{"formula": "TiFeB2", "sg": "Amm2", "xc": "optB88-vdW", "electronic DOS in a window of about ±0.2 eV centered on the Fermi energy [states/eV per atom]": 0.471, "average band velocity magnitude at EF [10⁵ m/s]": 2.645, "spin polarization near the Fermi level [%]": 21.65, "maximum local spin moment [μ_B]": 1.611}
{"formula": "TaRu3Al2", "sg": "No. 123", "xc": "r²SCAN", "electronic DOS in a window of about ±0.2 eV centered on the Fermi energy [states/eV per atom]": 0.350}
{"formula": "Ti2PtAg", "sg": "No. 123", "xc": "HSE06", "electronic DOS in a window of about ±0.2 eV centered on the Fermi energy [states/eV per atom]": 0.880, "average band velocity magnitude at EF [10⁵ m/s]": 4.626}
{"formula": "AlGeSi6", "sg": "No. 146", "xc": "HSE06", "electronic DOS in a window of about ±0.2 eV centered on the Fermi energy [states/eV per atom]": 0.177}
{"formula": "WRu2", "sg": "No. 2", "xc": "r²SCAN", "electronic DOS in a window of about ±0.2 eV centered on the Fermi energy [states/eV per atom]": 0.715}
{"formula": "SnPbGe3Si3", "sg": "Pm", "xc": "GGA-PBEsol", "electronic DOS in a window of about ±0.2 eV centered on the Fermi energy [states/eV per atom]": 0.073}
{"formula": "Si2CGe", "sg": "No. 115", "case": "-1.5% [100] uniaxial strain, lateral dimensions fixed", "xc": "WC", "electronic DOS in a window of about ±0.2 eV centered on the Fermi energy [states/eV per atom]": 0.110}
{"formula": "HfTaNbC3", "sg": "No. 44", "case": "under uniaxial strain of -0.5% in the [100] direction", "xc": "r²SCAN", "electronic DOS in a window of about ±0.2 eV centered on the Fermi energy [states/eV per atom]": 0.281, "energy difference ΔE with respect to the unstrained lattice [meV/atom]": 0.469, "stress along the uniaxial loading direction (positive for tension) [GPa]": -2.581}
{"formula": "NbCo4Al", "sg": "No. 216", "case": "under uniaxial strain of +0.75% in the [001] direction", "xc": "LAK", "electronic DOS in a window of about ±0.2 eV centered on the Fermi energy [states/eV per atom]": 1.140}
{"formula": "NbNiSn", "sg": "No. 216", "case": "pressure: 1.5 GPa", "xc": "r²SCAN", "electronic DOS in a window of about ±0.2 eV centered on the Fermi energy [states/eV per atom]": 1.138, "average band velocity magnitude at EF [10⁵ m/s]": 2.419}
{"formula": "Ti2AgAl3", "sg": "No. 65", "case": "+0.75% equibiaxial strain in (010)", "xc": "AM05", "electronic DOS in a window of about ±0.2 eV centered on the Fermi energy [states/eV per atom]": 0.513}
{"formula": "B2 RuAl", "sg": "Pm-3m", "xc": "r²SCAN", "electronic DOS in a window of about ±0.2 eV centered on the Fermi energy [states/eV per atom]": 0.760, "average band velocity magnitude at EF [10⁵ m/s]": 5.822, "Voigt–Reuss–Hill shear modulus [GPa]": 118.4, "isotropic Young's modulus in the Voigt–Reuss–Hill (VRH) scheme [GPa]": 302.0, "single-crystal elastic constant C11 [GPa]": 351.2, "single-crystal elastic constant C12 [GPa]": 159.7, "lab value": "shear modulus = 106 GPa (polycrystal, experimental column of Table 8), Young's modulus = 267 GPa (B2)"}
{"formula": "Pb2S3", "sg": "No. 166", "case": "using the Sn2S3 cell parameters", "xc": "r²SCAN+rVV10+SOC", "electronic DOS in a window of about ±0.2 eV centered on the Fermi energy [states/eV per atom]": 0.461}
{"formula": "AuAg3", "sg": "No. 139", "case": "-1% equibiaxial strain in (001)", "xc": "HSE06", "electronic DOS in a window of about ±0.2 eV centered on the Fermi energy [states/eV per atom]": 0.224, "average band velocity magnitude at EF [10⁵ m/s]": 15.02, "energy difference ΔE with respect to the unstrained lattice [meV/atom]": 0.856, "mean in-plane stress (negative in compression) [GPa]": -0.910}
{"formula": "ZrZnCu4", "sg": "No. 216", "xc": "r²SCAN", "electronic DOS in a window of about ±0.2 eV centered on the Fermi energy [states/eV per atom]": 0.242}
{"formula": "Ir", "sg": "R-3m", "xc": "GGA-PBEsol", "electronic DOS in a window of about ±0.2 eV centered on the Fermi energy [states/eV per atom]": 1.048, "average band velocity magnitude at EF [10⁵ m/s]": 5.449}
{"formula": "ordered Ta1.5Nb0.5Cr", "sg": "No. 123", "case": "using the Ta3NbMo2 cell parameters", "xc": "HSE06", "electronic DOS in a window of about ±0.2 eV centered on the Fermi energy [states/eV per atom]": 0.901}
{"formula": "LiCu6Ge", "sg": "No. 187", "case": "using the PdCu6Ge cell parameters", "xc": "HISS", "electronic DOS in a window of about ±0.2 eV centered on the Fermi energy [states/eV per atom]": 0.210}
{"formula": "GeNb3C3Sn", "sg": "No. 25", "case": "+1.5% equibiaxial strain in (001)", "xc": "HSE06", "electronic DOS in a window of about ±0.2 eV centered on the Fermi energy [states/eV per atom]": 0.382}
{"formula": "MgNiP", "sg": "No. 129", "xc": "GGA-PBEsol", "electronic DOS in a window of about ±0.2 eV centered on the Fermi energy [states/eV per atom]": 0.510, "Voigt–Reuss–Hill shear modulus [GPa]": 58.69, "isotropic Young's modulus in the Voigt–Reuss–Hill (VRH) scheme [GPa]": 150.4, "single-crystal elastic constant C11 [GPa]": 190.9, "single-crystal elastic constant C12 [GPa]": 60.78, "single-crystal elastic constant C13 [GPa]": 82.10}
{"formula": "Sc3CuAl3Ge2", "sg": "No. 189", "xc": "LDA", "remark": "doubtful", "electronic DOS in a window of about ±0.2 eV centered on the Fermi energy [states/eV per atom]": 0.522}
{"formula": "LaRh2In2B", "sg": "P4/mmm", "case": "on the lattice of LaCo2In2B", "xc": "GGA-PBEsol", "electronic DOS in a window of about ±0.2 eV centered on the Fermi energy [states/eV per atom]": 0.745}
{"formula": "Mg2Sc2Pd", "sg": "I4/mmm", "xc": "optB88-vdW", "electronic DOS in a window of about ±0.2 eV centered on the Fermi energy [states/eV per atom]": 0.732}
{"formula": "Pd3Cu", "sg": "Pmmm", "xc": "GGA-PBEsol", "electronic DOS in a window of about ±0.2 eV centered on the Fermi energy [states/eV per atom]": 1.511, "average band velocity magnitude at EF [10⁵ m/s]": 2.304, "Voigt–Reuss–Hill shear modulus [GPa]": 52.78, "isotropic Young's modulus in the Voigt–Reuss–Hill (VRH) scheme [GPa]": 145.2, "Drude plasma energy ħω_p averaged over directions [eV]": 5.218, "product of resistivity and electron mean free path, averaged over directions [10⁻¹⁶ Ω m²]": 6.571}
{"formula": "BaSrPd2P2", "sg": "P-3m1", "xc": "GGA-PBEsol", "electronic DOS in a window of about ±0.2 eV centered on the Fermi energy [states/eV per atom]": 0.650, "Voigt–Reuss–Hill shear modulus [GPa]": 32.24, "isotropic Young's modulus in the Voigt–Reuss–Hill (VRH) scheme [GPa]": 85.19, "single-crystal elastic constant C11 [GPa]": 146.0, "single-crystal elastic constant C12 [GPa]": 89.56, "single-crystal elastic constant C13 [GPa]": 41.46}
{"formula": "EuScZn4", "sg": "No. 47", "xc": "GGA-PBEsol", "electronic DOS in a window of about ±0.2 eV centered on the Fermi energy [states/eV per atom]": 0.905, "spin polarization near the Fermi level [%]": 43.04, "Voigt–Reuss–Hill shear modulus [GPa]": 35.52, "isotropic Young's modulus in the Voigt–Reuss–Hill (VRH) scheme [GPa]": 89.67, "maximum local spin moment [μ_B]": 6.755, "Poisson's ratio (Hill)": 0.262}
{"formula": "SrCa2Zn", "sg": "No. 99", "xc": "LDA", "electronic DOS in a window of about ±0.2 eV centered on the Fermi energy [states/eV per atom]": 0.926, "average band velocity magnitude at EF [10⁵ m/s]": 3.053}
{"formula": "In4BAs5", "sg": "No. 160", "xc": "rMS-RPBEl", "electronic DOS in a window of about ±0.2 eV centered on the Fermi energy [states/eV per atom]": 0.043}
{"formula": "Ca2IrCdC", "sg": "No. 123", "xc": "HSE06", "electronic DOS in a window of about ±0.2 eV centered on the Fermi energy [states/eV per atom]": 0.314, "Voigt–Reuss–Hill shear modulus [GPa]": 46.28, "isotropic Young's modulus in the Voigt–Reuss–Hill (VRH) scheme [GPa]": 115.9, "single-crystal elastic constant C11 [GPa]": 133.0, "single-crystal elastic constant C12 [GPa]": 9.75, "single-crystal elastic constant C13 [GPa]": 29.21}
{"formula": "WRu5Al4", "sg": "No. 123", "xc": "GGA-PBEsol", "electronic DOS in a window of about ±0.2 eV centered on the Fermi energy [states/eV per atom]": 0.728, "Voigt–Reuss–Hill shear modulus [GPa]": 111.8, "isotropic Young's modulus in the Voigt–Reuss–Hill (VRH) scheme [GPa]": 289.5, "single-crystal elastic constant C11 [GPa]": 339.0, "single-crystal elastic constant C12 [GPa]": 167.8, "single-crystal elastic constant C13 [GPa]": 186.8}
{"formula": "VSe4", "sg": "P4/mcc", "xc": "LDA", "electronic DOS in a window of about ±0.2 eV centered on the Fermi energy [states/eV per atom]": 0.334}
{"formula": "ordered W0.5Mo1.5Nb", "sg": "No. 65", "xc": "LDA", "electronic DOS in a window of about ±0.2 eV centered on the Fermi energy [states/eV per atom]": 0.535}